DFT results

InAs, uniaxially strained by +0.75% along [111]
functional: PBE0
theoretical smallest direct gap: 0.351 eV
observed: unstrained InAs (F-43m): band gap 0.36 eV